## BaSb2 in Pc
r2SCAN+rVV10 results
volume: 37 Å3/atom
expt.: BaSb2 (P21/m): volume = 34.73 Å³/atom (293 K, diffraction)

## NiNbP2 in P6_3/mmc
DFT-r2SCAN results
volume: 14 Å3/atom
expt.: NiNbP2 (Pnma): volume = 13.78 Å³/atom (diffraction)

## SrB2Br8 in C2/c
r2SCAN+rVV10 results
volume: 29 Å3/atom

## PdCo2Zr3 in P4/mmm
DFT-r2SCAN results
volume: 17 Å3/atom

## Ir2VAl in P4/mmm
DFT-r2SCAN results
volume: 14 Å3/atom

## Zn5AuLa2 in Cmcm
DFT-r2SCAN results
volume: 21 Å3/atom

## Zr2Pd9Sb in P4/mmm
DFT-r2SCAN results
volume: 16 Å3/atom

## MnAgS2 in P-1
DFT-r2SCAN results
volume: 19 Å3/atom

## Co2ZnF6 in P-31m
r2SCAN+U results
volume: 11 Å3/atom

## Cs4IO5 in I4
r2SCAN+rVV10 results
volume: 23 Å3/atom

## RhCrNb2 in P4/mmm
DFT-r2SCAN results
volume: 15 Å3/atom

## discandium carbide (Sc2C) in Cmcm
DFT-r2SCAN results
volume: 18 Å3/atom